First-principles data

[DFT-r2SCAN] Ga5 Rh6 Si1 (space group Immm): reflectivity for light of wavelength 450 nm = 47 %, reflectivity for light of wavelength 550 nm = 47 %, reflectivity for light of wavelength 633 nm = 46 %, reflectivity for light of wavelength 650 nm = 47 %
[DFT-r2SCAN] Hf1 O4 Ti1 (space group P1): convex hull distance ΔE_hull = 29 meV atom⁻¹, E_coh per atom = 7.27 eV/atom, crystallographic density D_x = 7.18 g/cm³, ΔE_f with SOC = -3.533 eV/atom; vs measured: Hf1 O4 Ti1 (Pbcn): density 7.21 g/cm³; Hf1 O4 Ti1 (orthorhombic alpha-PbO2 type, disordered, Pbcn): formation enthalpy -2034 kJ/mol (powder, 298 K, oxide-melt solution calorimetry with tabulated oxide enthalpies)
[DFT-r2SCAN] Cl1 Cr1 O3 Rb1 (space group P21/c): size of the Cr NMR quadrupolar coupling C_Q = 21.6 MHz, highest pure quadrupole resonance frequency of chromium = 10.8 MHz, electric field gradient V_zz at Cl = 15.4 ×10²¹ V/m², electric field gradient asymmetry η at the chlorine nucleus = 0.07, size of the Cl NMR quadrupolar coupling C_Q = 30.4 MHz, highest pure quadrupole resonance frequency of chlorine = 15.2 MHz
[DFT-HSE06] C10H32CoN6O16S2 (space group P-1): calculated minimum vertical gap between the valence and conduction bands = 3.57 eV